When trigonal ZnSe (No. 156) is calculated with PET-OMat-S+D3(BJ) (machine-learned potential), the volume is 22.7 Å3/atom. When ZnSe (F-43m) is measured, the volume is 22.55 Å³/atom (diffraction).